First-principles data

## GeCl3 (space group R-3), at 2 GPa
HSE06+D3 results
lattice parameter a: 6.057 Å
lattice parameter c: 20.41 Å
density: 2.750 g/cm3
mean distance to the closest neighbouring atom: 2.114 Å
shortest Ge–neighbor distance in the first coordination shell: 2.114 Å
longest Ge bond length in the first coordination shell: 2.114 Å

## LaY<sub>2</sub>Co<sub>2</sub>B<sub>2</sub>N<sub>3</sub> (space group I4/mmm)
DFT-PBEsol results
lattice parameter a: 3.509 Å
lattice parameter c: 20.17 Å
density: 6.664 g/cm3
mean distance to the closest neighbouring atom: 2.002 Å

## SrP<sub>3</sub> (space group C2/m)
DFT-r2SCAN results
lattice parameter a: 9.190 Å
lattice parameter b: 7.339 Å
lattice parameter c: 5.750 Å
density: 3.367 g/cm3
mean distance to the closest neighbouring atom: 2.399 Å
conventional unit-cell parameter β: 113.3 °
measured: a = 9.199 Å (quoted crystal data, on the paper's own axes)

## RuCo<sub>2</sub>Ni (space group Cm), +1.5% biaxial strain parallel to (010)
DFT-PBEsol results
lattice parameter a: 8.410 Å
lattice parameter b: 2.487 Å
lattice parameter c: 4.409 Å
density: 10.15 g/cm3
mean distance to the closest neighbouring atom: 2.483 Å
shortest Co–neighbor distance in the first coordination shell: 2.479 Å

## RuPtNi<sub>4</sub>Si<sub>6</sub> (space group Pmm2)
DFT-r2SCAN results
lattice parameter a: 3.036 Å
lattice parameter b: 3.331 Å
lattice parameter c: 14.48 Å
density: 7.930 g/cm3
mean distance to the closest neighbouring atom: 2.337 Å

## beta-Li<sub>3</sub>TaO<sub>4</sub> (space group C2/c), uniaxial strain ε = +1% along [001]
DFT-HSE06 results
lattice parameter a: 8.481 Å
lattice parameter b: 8.463 Å
lattice parameter c: 9.367 Å
density: 5.897 g/cm3
mean distance to the closest neighbouring atom: 1.980 Å
shortest O–neighbor distance in the first coordination shell: 1.880 Å
measured: Li3TaO4 (C2/c): a = 8.508, b = 8.516, c = 9.338 Å (diffraction, on the paper's own axes)

## MnAu<sub>6</sub>Ag<sub>2</sub> (space group C2/m)
DFT-r2SCAN results
lattice parameter a: 9.204 Å
lattice parameter b: 4.051 Å
lattice parameter c: 8.755 Å
density: 15.56 g/cm3
mean distance to the closest neighbouring atom: 2.865 Å
conventional unit-cell parameter β: 108.3 °

## NbMoWSSe<sub>5</sub> (space group Cm), +1.2% biaxial strain parallel to (001)
r2SCAN+D3(BJ) results
lattice parameter a: 17.59 Å
lattice parameter b: 3.382 Å
lattice parameter c: 6.594 Å
density: 7.080 g/cm3
mean distance to the closest neighbouring atom: 2.502 Å
shortest Se–neighbor distance in the first coordination shell: 2.533 Å